Calculated properties

formula; symmetry; system; theory; atomic volume [Å³ per atom]; lab value
MgBe2P2; P-3m1; -; CHGNet 0.3.0+D3(BJ) (machine-learned potential); 13.8; -
In8IrLa2; P4/mmm, #123; +1.2% (001) biaxial strain; CHGNet 0.3.0 (machine-learned potential); 26.0; unstrained In8IrLa2 (P4/mmm): volume = 24.79 Å³/atom (293 K, diffraction)